alpha-RbN3 (space group I4/mcm) / DD-RSH-CAM / theoretical E_gap 7.91 eV
WFe₂ScN (space group P4/mmm) / HSE06 / theoretical E_gap 0.00 eV
CaMnCr₄Se₈ (space group F4̄3m), +1% strain along the [111] axis, no transverse cell relaxation / HSE06 / theoretical E_gap 1.30 eV
FeIn3 (space group P42/mnm), on the lattice of RuIn3 / HSE06 / theoretical E_gap 0.00 eV
VRhGe (space group F4̄3m), using the VCoGe cell parameters / CAM-B3LYP / theoretical E_gap 3.87 eV
Zr₂SnN (space group R3m) / PBEsol / theoretical E_gap 0.00 eV
LuSBr (space group Pmmn) / HSE06 / theoretical E_gap 3.84 eV
LaAgPdIn (space group R3m) / HSE06 / theoretical E_gap 0.00 eV
Al₃GaN₄ (space group P4̄m2) / HSE06 / theoretical E_gap 4.47 eV [experiment: Al0.75Ga0.25N (alloy, wurtzite, P63mc): band gap = 5.25 eV (film, 300 K, deep-UV photoluminescence)]
Ge₄Si₃C (space group Pm), -2.4% (100) biaxial strain / HSE12 / theoretical E_gap 0.00 eV
NbVAu₂ (space group P4/mmm), +1.5% biaxial strain in (110), no Poisson relaxation / PBEsol+DMFT / theoretical E_gap 0.00 eV
Cd₃As₂O₈ (space group P1̄) / HSE06 / theoretical E_gap 3.40 eV